* rhombohedral strontium stannate (R-3, rhombohedral): DFT-PBEsol density 5.748 g/cm3, average nearest-neighbor distance ⟨dNN⟩ 2.145 Å, unit-cell parameter a 5.620 Å, c-axis lattice parameter 16.12 Å, average of the 6 shortest interatomic distances from the Sr site 2.520 Å; vs expt.: SrSnO3 (orthorhombic, Pnma): density = 6.56 g/cm³ (powder, X-ray density)
* CO2 (Pbcn), at 4.5 GPa: rVV10 average electron effective mass 0.80 m_e
* monoclinic C₁₀H₄Cl₂N₄Se₄ (P2₁/c, monoclinic): rVV10 calculated min. direct gap 1.163 eV
* Al4ZrGeO10 (Amm2): DFT (LDA) (remark: doubtful) harmonic average of the effective mass of holes over crystal directions 1.354 m_e
* InGa3Al4P8 (R3m): DFT-r2SCAN average electron effective mass 0.36 m_e
* trigonal FrKNaSb (P-3m1, trigonal): DFT-HSE06 calculated Eg 0.70 eV
* monoclinic Mg₃Pb₃Cu₄In₄ (Cm, monoclinic), ordering with Cm symmetry, 88% of pairs unlike: PET-OMAD-S (machine-learned potential) (remark: without LO-TO splitting) highest optical phonon frequency at Γ 229 cm^-1
* monoclinic Co₂Pt₂NiAl (C2/m, monoclinic): DFT-PBEsol density of electronic states g(E) within roughly 0.2 eV on either side of the Fermi level 1.083 states/eV per atom, degree of spin polarisation around EF -57.39 %, maximum local spin moment 1.509 μB
* tetragonal TaTcIrIn (P4₂/mmc, tetragonal): DFT-r2SCAN volume 16.3 Å³/atom
* orthorhombic Sr₂AuAl (Amm2, orthorhombic): HSEsol density of electronic states g(E) within roughly 0.2 eV on either side of the Fermi level 0.610 states/eV per atom, ⟨vF⟩ 4.890 10⁵ m/s, Hill-averaged shear modulus GH 13.10 GPa, modulus of elasticity (Hill average) 34.85 GPa, Poisson's ratio (Hill) 0.330, longitudinal sound speed in the polycrystalline material 3.119 km/s
* tetragonal CoPtAg₂Al₄ (P4mm, tetragonal): DFT (LDA) density of electronic states g(E) within roughly 0.2 eV on either side of the Fermi level 0.387 states/eV per atom, degree of spin polarisation around EF -11.89 %, maximum local spin moment 0.458 μB
* orthorhombic ordered In₀.₈Ga₀.₂As₀.₆Sb₀.₄ (Imm2, orthorhombic), (010) plane strained biaxially by +2.25%: BLYP density of electronic states g(E) within roughly 0.2 eV on either side of the Fermi level 0.570 states/eV per atom
* Sr2Pd3AgBi4 (P-4m2): mBEEF density of electronic states g(E) within roughly 0.2 eV on either side of the Fermi level 0.393 states/eV per atom
* Lu2Co3NiSi4 (C222): DFT-PBEsol density of electronic states g(E) within roughly 0.4 eV on either side of the Fermi level 0.628 states/eV per atom
* monoclinic ruthenium tetroxide (C2/c, monoclinic), (100) plane strained biaxially by -2%: PET-OMAD-S+D3(BJ) (machine-learned potential) volume 14.5 Å³/atom
* Al3PAsSb (P3m1): DFT-PBEsol volume 24.1 Å³/atom
* hexagonal V₄C₂GaSn (P-6m2, hexagonal): DFT-PBEsol elastic constant C33 305.0 GPa, elastic constant C44 124.7 GPa, Poisson's ratio (Hill) 0.243, longitudinal sound speed in the polycrystalline material 6.863 km/s, aggregate shear-wave velocity VS 3.997 km/s, Debye temperature from elastic constants 571.7 K
* tetragonal CoNi₂Zn (P4mm, tetragonal): BLYP density of electronic states g(E) within roughly 0.2 eV on either side of the Fermi level 0.821 states/eV per atom, ⟨vF⟩ 2.898 10⁵ m/s, degree of spin polarisation around EF -46.50 %, maximum local spin moment 1.419 μB
* tetragonal SrCu₂Se₄ (I4₁/a, tetragonal), (001) plane strained biaxially by +1.2%: DFT-r2SCAN unit-cell parameter a 7.821 Å, c-axis lattice parameter 11.36 Å, density 5.073 g/cm3, average nearest-neighbor distance ⟨dNN⟩ 2.463 Å, shortest Se–neighbor distance in the first coordination shell 2.345 Å, maximum first-shell bond length around selenium 2.418 Å
* tetragonal V₄Zn₄Co (I4/mmm, tetragonal): DFT-PBEsol volume 12.8 Å³/atom
* tetragonal Sc₅PdAl₄ (P4/mmm, tetragonal), constrained to the Sc₅PdGa₄ lattice: PET-OMat-S (machine-learned potential) elastic constant C44 76.80 GPa, Poisson's ratio (Hill) 0.300
* trigonal Hg₂Zn₄SeTe₅ (P3m1, trigonal): DFT (LDA) volume 28.3 Å³/atom
* orthorhombic ZrNiGe (Pnma, orthorhombic), under uniaxial strain of +2% in the [100] direction: DFT-PBEsol volume 15.4 Å³/atom
* Ca2Ag (Pnma): PET-OMAD-S (machine-learned potential) lowest zone-center optical phonon frequency (negative if imaginary) 30.59 cm^-1
* ZrSnPt3Se10 (P3m1), +1.6% biaxial strain in the (0001) plane: r2SCAN+D3(BJ) strain perpendicular to the (0001) plane -2.093 %
* brookite titanium dioxide (Pbca, orthorhombic): CHGNet 0.3.0 (machine-learned potential) volume 11.0 Å³/atom; vs expt.: volume = 10.72 Å³/atom (diffraction)
* LaSnSbO6 (P-31c): LAK average electron effective mass 0.44 m_e
* fcc gold, (111) plane strained biaxially by +1.5%: EAM (force field) volume 17.2 Å³/atom; vs expt.: unstrained Au (Fm-3m): volume = 16.88 Å³/atom (293 K, diffraction)
* rhombohedral CaPdCl₆ (R-3m, rhombohedral), constrained to the SrPdCl₆ lattice: HSE06+D3 (remark: doubtful: it relaxed to a cell whose proportions differ from the given one's by over 8%) calculated Eg 2.03 eV
* tetragonal SrMnZnP (P4/nmm, tetragonal): PBEsol+DMFT largest persistent d-electron local moment in the paramagnet 2.191 μB, largest instantaneous d-electron local moment 2.786 μB
* orthorhombic V₂Cu (Fmmm, orthorhombic), (001) plane strained biaxially by +2.4%: MACE-MPA-0 (machine-learned potential) energy difference ΔE with respect to the unstrained lattice 10.30 meV/atom, mean in-plane stress σ∥ (positive = tensile) 5.058 GPa
* rhombohedral ordered K₀.₅Na₀.₅Sr₀.₅Ca₀.₅Cl₃ (R3, rhombohedral), constrained to the KNaSrCaBr₆ lattice: DFT-HSE06 calculated min. direct gap 6.204 eV